Computed values

PBEsol predicts that Ge4SeTe2S (Cm) has an E_form of -0.16 eV atom⁻¹. PET-OMat-S (machine-learned potential) gives Rh5Co (P-3m1) a bulk elastic modulus of 216 GPa. HISS+SOC predicts that the (010) surface plane of Ag2CdSiS3Se (Cm) (11.7 Å film) has an IP of 6.83 eV. r²SCAN gives the (11-20) surface plane of NiAgBi2 (P-3m1) (12.9 Å film) an average distance from each atom to its closest neighbor of 2.691 angstrom, a slab thickness between the outermost nuclei of 10.86 angstrom and a minimum atomic pair distance r_min of 2.584 angstrom. HSE06 predicts that the (001) surface plane of Cr4SnS8 (F-43m) (10.0 Å film) has a maximum site-projected spin moment of 2.985 μB. r²SCAN gives the (010) surface plane of Ga2AlB2P5 (Cm) (3.5 Å film) a surface energy per unit area of 0.72 J/m^2. N12 predicts that the (100) surface plane of cadmium(II) telluride (Pmmn) (11.5 Å film) has a conduction band minimum below the vacuum level of 3.82 eV. As measured, CdTe (F-43m) has an electron affinity of 4.28 eV (p-type). HSE06 predicts that the (11-20) surface plane of BaZnSi (P6_3/mmc) (8.6 Å film) (remark: doubtful: it includes the strain energy of another functional's geometry) has a surface energy per unit area of 0.75 J/m^2. r²SCAN gives RbCrC2O6 (R-3) a calculated max. energy gap near E_F of 2.880 eV and a calculated gap between the highest occupied and lowest unoccupied levels of 2.880 eV. MACE-MPA-0 (machine-learned potential) predicts that substitutional Bi on the Ti site in a sheet of HfTi2Te6 (1 in 8) has a ΔE_sub of 2.26 eV. DD-r²SCANH predicts that ordered Sc0.125Ga0.625Al0.25N (Cm) has a calculated max. energy gap near E_F of 4.296 eV and a calculated gap between the highest occupied and lowest unoccupied levels of 4.296 eV. mBEEF predicts that the (110) surface plane of cubic magnesium dioxide (3.4 Å film) has a calculated E_g of 3.76 eV. In experiments on MgO2 (Pa-3), the optical gap is 4.41 eV (nanostructure, UV-Vis absorption). r²SCAN predicts that Nb6SnPb (Pm-3) has a volume of 18.9 Å^3/atom. HSE12 predicts that RbCa2Cl5 (Immm) has a calculated E_g of 6.56 eV. WC gives substitutional Au on the Cu site in Zr2CuS4 (I4_1/amd) (1 in 4) (remark: doubtful: it includes the strain energy of another functional's geometry) a ΔE_sub of 1.05 eV. HISS predicts that ordered W0.5Mo0.5GeSi (Amm2) has a density of states within about 0.2 eV of the Fermi energy of 0.051 states/eV per atom. PBEsol predicts that MoNiCu2 (P4mm) has a Debye temperature from elastic wave velocities of 435.7 K. evGW@r²SCAN gives Sr substituting for Ba in BaLa2O4 (Fd-3m) (1 in 4) a calculated max. energy gap near E_F of 5.331 eV and a calculated gap between the highest occupied and lowest unoccupied levels of 5.331 eV. EAM (force field) gives Ti4CuAl3 (R3m) a minimum optical phonon frequency ω_min at the Γ point (imaginary modes negative) of 32.45 cm-1. r²SCAN gives substitutional Cd on the Mg site in Mg2HfPd9 (P4/mmm) (1 in 4) a cell length a of 3.963 angstrom, a lattice parameter c of 11.88 angstrom, an average distance from the impurity site to the 12 nearest atoms of 2.820 angstrom and a lattice volume change on a per-atom basis of 0.811 %. r²SCAN gives substitutional In on the Sn site (site 2 of 2) in Hf3Sn2S5Se5 (P3m1) (1 in 6) (remark: doubtful: the moment doesn't fit the electron count, so bands are partly filled on this k-mesh) a total magnetization of the cell of 0.750 μB and a maximum site-projected spin moment of 0.201 μB. PET-MAD-S 1.6 (machine-learned potential) predicts that the (11-20) surface plane of ordered K2Mg0.5Cd0.5Sn (P-6m2) (5.2 Å film) has a surface energy per unit area of 0.25 J/m^2. HSE06 gives substitutional Al on the Pt site in Pt6Pd2B (Fm-3m) (1 in 24) (remark: doubtful: it includes the strain energy of another functional's geometry) a ΔE_sub of -2.96 eV. MACE-MPA-0 (machine-learned potential) predicts that substitutional Ni on the Ge site in Sc3GeTe2 (C2/c) (1 in 6) has a ΔE_sub of 1.69 eV.